We ran mTASK on C6H8B2O4 in P-1, No. 2 (+1.2% biaxial strain in the (010) plane) and found that its average electron effective mass is 2.00 m_0.
When Hg3Zn4Te7 in R3m, No. 160 (R3m order with 29% unlike pairs) is calculated with r2SCAN, the crystal density is 6.620 g/cc, the average nearest-neighbour interatomic distance is 2.698 Å, the lattice parameter a is 4.457 Å and the c lattice constant is 76.82 Å.
We ran mBEEF on NbCu3 in Fm-3m, No. 225 and found that its mean density of states in a window of roughly ±0.2 eV centred on EF is 0.355 states/eV per atom and its average vF is 4.252 10⁵ m/s.
We ran PET-OMat-S (machine-learned potential) on Y5O7 in C2/m (+4.5% uniaxial strain along [010], other dimensions held) and found that its strain-induced change in total energy is 17.85 meV atom⁻¹ and its uniaxial stress (tension positive) is 8.638 GPa.
We ran MACE-MPA-0+D3(BJ) (machine-learned potential) on BiNbO4 in Cmc2_1, No. 36 and found that its lowest Γ-point phonon frequency excluding acoustic modes (imaginary reported as negative) is -84.40 cm-1.
When SrPd2CdAl in I-4m2, No. 119 is calculated with r2SCAN, the formation energy from the elements is -0.58 eV per atom.
When SrSiO3 in Pm-3m (-1.5% biaxial strain in the (001) plane, other dimensions held) is calculated with PBEsol (remark: doubtful), the direction-averaged hole mass mh (harmonic mean) is 0.870 m_0.
We ran r2SCAN+D4 on C10H4Br2N4S4 in P21/c (at 3 GPa) and found that its V/N is 13.0 Å³/atom. Experimentally, C10H4Br2N4S4 (P21/c) at ambient pressure has a volume of 15.41 Å³/atom (296 K, diffraction).
When HfFeIr6 in Fm-3m is calculated with SevenNet-0 (machine-learned potential) (remark: not the ground state), the V/N is 14.8 Å³/atom.
When Cu4ZnCdSi2S4Se4 in P1, No. 1 is calculated with PBEsol, the V/N is 19.7 Å³/atom.
When Sc2Co3Si in P6_3/mmc, No. 194 is calculated with SCAN, the calculated E_gap is 0.00 eV.
When NbAl2Co in I4/mmm (no spin) is calculated with PBEsol, the lattice parameter a is 3.799 Å, the c lattice constant is 7.908 Å, the crystal density is 5.989 g/cc and the average nearest-neighbour interatomic distance is 2.686 Å.
We ran PET-MAD-S 1.6 (machine-learned potential) on Rb2MgZnF6 in Fm-3m, No. 225 and found that its V/N is 13.6 Å³/atom.
We ran LDA on La2CrAlO6 in P4/mmm, No. 123 (remark: not the ground state) and found that its total magnetic moment per atom is 0.30 μ_B/atom.
When CH4N2Se in P4/nmm, No. 129 is calculated with r2SCAN+D3(BJ), the G_VRH is 9.18 GPa, the isotropic Young's modulus in the Voigt–Reuss–Hill (VRH) scheme is 24.19 GPa, the single-crystal elastic constant C11 is 29.25 GPa, the single-crystal elastic constant C12 is 11.21 GPa and the single-crystal elastic constant C13 is 18.59 GPa.
When LuNiO3 in Pnma (+4.5% shear strain between [010] and [100]) is calculated with HSE12, the total magnetic moment per atom is 0.20 μ_B/atom.
We ran LDA on VMnAl2 in P4/mmm and found that its orbital part of the moment on the most strongly magnetic element is 0.037 Bohr magnetons, its ν_VRH is 0.287, its longitudinal acoustic velocity (polycrystalline average) is 7.184 km/s, its transverse elastic wave velocity in the polycrystal is 3.929 km/s and its Debye temperature from elastic wave velocities is 556.8 K.
We ran HSE06 on NaBiTi2O6 in C2/c, No. 15 and found that its lattice parameter a is 11.14 Å, its unit cell dimension b is 9.943 Å, its c lattice constant is 6.148 Å, its crystal density is 4.444 g/cc, its average nearest-neighbour interatomic distance is 1.885 Å and its lattice angle β of the conventional cell is 111.5 °. When Na0.5Bi0.5TiO3 (alloy, rhombohedral perovskite, R3c) is measured, the density is 6.01 g/cm³ (ceramic, X-ray density, powder XRD Rietveld).
When SnAu2H8 in P-1, No. 2 (+1.6% uniaxial strain along [100], other dimensions held) is calculated with LDA (remark: doubtful: the average over energy may be far from the value at the Fermi level itself, and can even change the other way), the mean density of states in a window of roughly ±0.4 eV centred on EF is 0.052 states/eV per atom.
We ran PBEsol on Ba2SbSiAs in P2_1/m, No. 11 (remark: doubtful) and found that its mean density of states in a window of roughly ±0.2 eV centred on EF is 0.199 states/eV per atom.
When CaFeNiSi2 in C2, No. 5 is calculated with HSE06, the mean density of states in a window of roughly ±0.4 eV centred on EF is 0.348 states/eV per atom.
We ran r2SCAN on GeO2 in C2/m (+1% uniaxial strain along [001], other dimensions held) and found that its average electron effective mass is 0.52 m_0.
We ran LDA (VWN) on Heusler FeNi2Ga (spins parallel) and found that its total magnetic moment per atom is 0.78 μ_B/atom. In experiments on FeNi2Ga (orthorhombic martensite), the saturation moment per atom is 0.792 μB (5 K).
We ran PBEsol on Ni12AlAgCu2 in P-1, No. 2 (+1.5% biaxial strain in the (010) plane) and found that its mean density of states in a window of roughly ±0.4 eV centred on EF is 1.325 states/eV per atom, its spin polarization near the Fermi level is -41.59 %, its largest atomic spin magnetic moment is 0.486 Bohr magnetons, its strain-induced change in total energy is 3.908 meV atom⁻¹ and its average in-plane stress (tensile positive) is 3.645 GPa.